crystal & space group & case & theory & remark & calculated VBM–CBM gap [eV] & lab value \\
\hline
Ge & P4_32_12 & +1% biaxial strain in the (001) plane & GFN1-xTB (tight binding) & - & 0.5 & - \\
C26H26I2N2S3 & P-1 & - & DSH & - & 2.0 & - \\
MgP2O6 & C2/m & - & HSE & - & 7.1 & - \\
HI3 & P21/m & at 6 GPa & rev-vdW-DF2 & - & 0.0 & - \\
SnInMgSb & P4mm & -0.75% uniaxial strain along [001] & WC & - & 0.0 & - \\
GaNaTe2 & P-4m2 & -1% biaxial strain in the (001) plane & HSE & - & 1.1 & - \\
Rh5MgP & P4/mmm & - & GGA-PBEsol & - & 0.0 & - \\
RaAgSH & P4/nmm & - & HSE & - & 2.4 & - \\
okayamalite (Ca2B2SiO7) & - & -1% uniaxial strain along [100] & vdW-DF3-opt2 & - & 5.8 & - \\
CaSrNI & R-3m & - & DD-PBE0 & - & 3.3 & - \\
Ti2W3Si2C7 & R3m & - & r²SCAN-L & - & 0.0 & - \\
PdRh4Si2 & R-3m & - & AM05 & - & 0.0 & - \\
AgPdK5O2 & P4/mmm & +2% uniaxial strain along [001], other dimensions held & HSE & - & 1.0 & - \\
Rh4Hf4Sb3As & P-43m & - & r²SCAN & - & 1.2 & - \\
Zn3MgO4 & Pmc2_1 & - & HSE & - & 3.0 & Zn3MgO4 (alloy, P63mc): band gap = 3.83 eV (film, optical absorption) \\
CaHF & Pmmn & - & evGW0@PBEsol & - & 5.5 & - \\
Ga2In & I4/mmm & +3% biaxial strain in the (001) plane & HSE12s & - & 0.0 & - \\
SnGeC4 & P-3m1 & - & HSE12 & - & 0.0 & - \\
C6H6BFO2 & P21/c & +2% biaxial strain in the (010) plane, other dimensions held & HSE06+D3 & - & 5.0 & - \\
TiBaSe3 & Pm-3m & - & GGA-PBEsol & - & 0.0 & TiBaSe3 (P31c): band gap = 0.2 eV (lowest absorption edge in polarised infrared transmission) \\
NbF5 & P4/n & at 3 GPa & HSE06+D3 & - & 7.1 & - \\
Lu4AgLi3Te8 & P-3m1 & - & r²SCANh & - & 1.7 & - \\
AgInSiSe4 & I-4 & - & GGA-PBEsol & - & 1.1 & - \\
Pd4Ti3Si4 & Immm & - & HSE & - & 0.0 & - \\
Cs6O2ClBr & Cmmm & - & HSE & - & 1.8 & - \\
KBaGeO3F & P-6m2 & - & vdW-DF & - & 3.0 & - \\
C10H6N4O4 & Fmmm & at 0.5 GPa & vdW-DF3-opt1 & - & 1.8 & - \\
FeV & P4/mmm & - & v2-sregTM & doubtful & 0.0 & - \\
ZnGeF6 & P-31c & - & DD-RSH-CAM & - & 11.4 & - \\
UIrGa5 & P4/mmm & - & r²SCAN+SOC & - & 0.0 & - \\
Mn2TaB4 & Immm & - & GGA-PBEsol & - & 0.0 & - \\
CO2 & P4_2/mnm & at 1 GPa & DD-r²SCANH & - & 11.8 & - \\